Crystal, Symmetry, Case, Functional, Volume [Å³ per atom], experiment
V₂MgS₆, C2/m, -, r2SCAN, 23.1, -
B3PAsSb, P3m1, at 4 GPa, N12, 13.7, -
NiNbGe, P4/nmm, -, r2SCAN, 14.2, -
ordered LiMg₀.₅Hg₀.₅Bi, P4̄m2, -, LDA, 25.2, -
half-Heusler PtHfGe, -, -, r2SCAN, 19.2, -
Sn₂Si₂CGe₃, Amm2, at 2 GPa, HSE06, 20.9, -
LaMo2B2N, I4/mmm, -, PET-OMAD-S (machine-learned potential), 13.3, -
AlPb₂Ir₃, P4/mmm, -, r2SCAN-L, 17.6, -
Au2AgZn, P4/mmm, -, HSE06, 16.7, -
Ca2Nb2O7, Cmc21, -, HISS, 12.9, Ca2Nb2O7 (Pna21): volume = 12.72 Å³/atom (diffraction)
InScO₃, Pna2₁, -, r2SCAN+D3(BJ)-ATM, 11.7, -
ScTiP2, R-3m, at 15 GPa, HSE06, 15.1, -